DFT results

GeSSe [P3m1], 2D sheet, 4 layers | r2SCAN+rVV10 (remark: doubtful) | ionization potential (IP): 6.34 eV
Sb4Ga2Se6Te3 [Cm], sheet, 2 layers | PBE+D3 (remark: doubtful) | ionization potential (IP): 4.38 eV
MnSbS$_{3}$ [R$\bar{3}$], neutral S vacancy, 30-atom cell | rVV10 | mean outward NN displacement Δr around the defect: -0.058 Å | maximum atomic displacement in the host lattice: 0.397 Å
intermetallic NbW [P2$_{1}$/m], (001) facet, 21.2 Å film | PBEsol | DOS within ~0.2 eV of E$_{F}$: 0.759 states/eV per atom
bismuth molybdenum nitride (BiMoN$_{3}$), 2D sheet | PBEsol | DOS within ~0.4 eV of E$_{F}$: 0.175 states/eV per atom
NbWTe4 [P-6m2], tantalum replacing niobium (TaNb), Ta doping level: 11.1% | rev-vdW-DF2 (remark: doubtful: the cells may differ in a second way, such as a distortion that only some of them made, so their differences needn't come from the stated change) | unit-cell edge length a: 3.595 Å | lattice constant c: 13.96 Å | avg. dopant–NN distance (6 neighbors): 2.776 Å | relative change in volume per atom: 0.156 %
Sc6GaTe2 [P-62m], neutral Sc vacancy (12-fold site), 27-atom cell, from the pure elements | PBEsol | formation energy E$_{f}$: 1.46 eV
Zr2Ir [I4/mcm], (101) surface, 6.4 Å film | LDA | DOS within ~0.2 eV of E$_{F}$: 1.218 states/eV per atom
TiSTe, neutral Ti antisite on the Te site in a sheet, under +1% of biaxial strain in its plane, 36-atom cell | PBE (remark: doubtful) | workfunction: 5.04 eV
SnSiO$_{4}$ [Cmmm], neutral Sn vacancy, under -1.5% of biaxial strain in the (010) plane ({110} on the underlying tetragonal axes), 24-atom cell, from the pure elements | PBEsol (remark: doubtful) | formation energy E$_{f}$: 9.24 eV
HfSSe [P3m1], 2D sheet, 1 layer | PET-MAD-S 1.6+D3(BJ) (machine-learned potential) | cleavage energy: 0.34 J/m²
ThGeSe [I4/mmm], substitutional Cl on the Se site, 10% Cl | r²SCAN | unit-cell edge length a: 4.066 Å | lattice constant c: 17.56 Å | avg. dopant–NN distance (5 neighbors): 3.104 Å | relative change in volume per atom: -0.244 %
intermetallic Cd$_{2}$Al$_{5}$ [I4/mmm] | PBEsol | DOS within ~0.4 eV of E$_{F}$: 0.385 states/eV per atom
intermetallic Ag$_{2}$In$_{3}$, (0001)-oriented film, about 12 Å thick, with Al for the outermost In | LDA (remark: doubtful) | DOS within ~0.2 eV of E$_{F}$: 0.435 states/eV per atom
tetragonal SrTiO$_{3}$ | PBE | ΔH$_{f}$: -3.14 eV per atom [experiment: SrTiO3 (Pm-3m): formation enthalpy -1671 kJ/mol, or -3.463 eV/atom (298 K, Kubaschewski's thermochemical tables)]
MgSnAs2 [R3m], (11-20) surface, 6.5 Å film | SevenNet-l3i5 (machine-learned potential) | surface formation energy: 0.43 J/m²
GaAlAsP [Cm], (010) facet, 11.8 Å film | HSE06@PBE | theoretical bandgap: 1.76 eV
Al$_{2}$PAs [R3m], (11$\bar{2}$0) facet, 11.8 Å film | HSEsol | ionization potential (IP): 6.01 eV
indium gallium telluride (InGaTe$_{2}$) [R$\bar{3}$m], (11$\bar{2}$0) facet, 8.3 Å film | PBE | theoretical bandgap: 0.00 eV
SiGe3N4O2 [P1] | PBEsol | bulk modulus K: 88 GPa
InFe$_{3}$O$_{4}$Cl$_{4}$, 2D sheet | r²SCAN (remark: not the ground state; doubtful) | DOS within ~0.4 eV of E$_{F}$: 0.181 states/eV per atom | spin polarisation of the electronic states near the Fermi level: -43.89 %
RhCo [R-3m], (10-11) surface, 6.7 Å film | PBE | magnetic moment per atom: 1.00 Bohr magnetons per atom
Hg$_{2}$Zn$_{3}$S$_{4}$Se [R3m] | PBEsol | bulk modulus K: 66 GPa
MnBi, (10-10) film, about 11 Å thick, with P for the outermost Bi | PBE | magnetic moment per atom: 1.79 Bohr magnetons per atom
intermetallic RuCu$_{2}$Al$_{6}$ [P$\bar{3}$m1], neutral Cu vacancy, 36-atom cell | SCAN | DOS within ~0.4 eV of E$_{F}$: 0.345 states/eV per atom
hexagonal antiperovskite NaBa$_{3}$N | PBE+D3(BJ) | DOS within ~0.4 eV of E$_{F}$: 0.776 states/eV per atom
titanium chromium nitride (Ti$_{3}$CrN$_{4}$) [C2/m], (010) facet, 4.4 Å film | r²SCAN | magnetic moment per atom: 0.30 Bohr magnetons per atom
InGa$_{3}$Se$_{3}$S [P3m1], neutral Se antisite on the S site, 32-atom cell | PBE+D3(BJ) (remark: doubtful) | theoretical largest gap near E$_{F}$: 0.728 eV
hexagonal MoTe$_{2}$, substitutional I on the Te site, 1 in 16 | rev-vdW-DF2 | unit-cell edge length a: 3.536 Å | lattice constant c: 14.01 Å | avg. dopant–NN distance (3 neighbors): 2.773 Å | relative change in volume per atom: -0.151 %
GeSe2 [Fdd2], (100) surface, 12.7 Å film | PBE | ionization potential (IP): 5.42 eV
4H-SnS$_{2}$, 2D sheet, 1 layer | PBE+D3 | ionization potential (IP): 6.79 eV [experiment: SnS2 (P-3m1): ionisation energy 6.44 eV (single crystal, 300 K, slight surface contamination, possible band bending, XPS)]
Sc2S3 [C2/m] | PET-OMat-S (machine-learned potential) | ΔH$_{f}$: -1.92 eV per atom [experiment: Sc2S3 (Fddd): formation enthalpy -1171.5 kJ/mol (298 K)]